Crystal	Symmetry	System	experiment	Theory	Result
Ta₂Ti₃Ir	R-3m	-	-	vdW-DF3-opt2	mean atomic volume 16.4 Å³ per atom
Co₂RhAl	P4/mmm	-	-	PBEsol	mean atomic volume 12.1 Å³ per atom
GeSi₂	I-4m2	-	-	M05	calculated minimum vertical band gap 2.048 eV
ordered Ga₀.₈Al₀.₂P₀.₂As₀.₈	R3m	(0001) in-plane biaxial strain of -0.75%	-	r2SCAN	lowest q = 0 optical phonon frequency ν_opt (minus sign if imaginary) 48.35 cm^-1
Hf₈Ir₂AgAu	I4/mmm	-	-	PET-MAD-S 1.6 (machine-learned potential)	transverse sound velocity vt of the polycrystalline aggregate 1.797 km s⁻¹; Debye temperature (elastic) 222.8 K
Ta₂CoAl₃	R-3m	external pressure of 7.5 GPa	-	PBEsol	basal-plane ρe-ph at room temperature 34.13 micro-ohm cm; phonon-induced electrical resistivity in the c direction at room temperature 27.71 micro-ohm cm; electron-phonon coupling strength λ 0.352; 300 K electron mean free path 4.290 nm
CdZn2S3	P63mc	-	-	r2SCAN	a-axis lattice constant 3.906 Å; c-axis length 19.45 Å; D_calc 4.386 g/cc; average distance from each atom to its closest neighbor 2.364 Å
CuBS₂	I-42d	-	band gap 3.61 eV (powder, UV-Vis diffuse reflectance)	CAM-B3LYP	calculated E_gap 5.75 eV
ordered In₀.₈Al₀.₂Sb	R3m	-	-	PET-OMat-S (machine-learned potential)	C44 15.90 GPa; Voigt-Reuss-Hill Poisson ratio ν_VRH 0.309; Vickers hardness predicted by an empirical model 2.704 GPa; longitudinal sound velocity vl (polycrystalline) 3.545 km s⁻¹; transverse sound velocity vt of the polycrystalline aggregate 1.862 km s⁻¹; Debye temperature (elastic) 189.2 K
Ga₂AlSbTe₃	Cm	fixed Ga₂AlAsTe₃ cell	-	PBEsol	lowest q = 0 optical phonon frequency ν_opt (minus sign if imaginary) 23.43 cm^-1
HfTa₂V₃C₃	P3m1	-	-	HSE06	ΔHf -0.61 eV/atom
K₂SrSiO₄	I-42m	-	-	PBEsol	lowest q = 0 optical phonon frequency ν_opt (minus sign if imaginary) 13.28 cm^-1; orientationally averaged electronic relative permittivity εr,∞ 2.889; polarization-averaged long-wavelength refractive index 1.700; optical birefringence (extraordinary minus ordinary) 0.059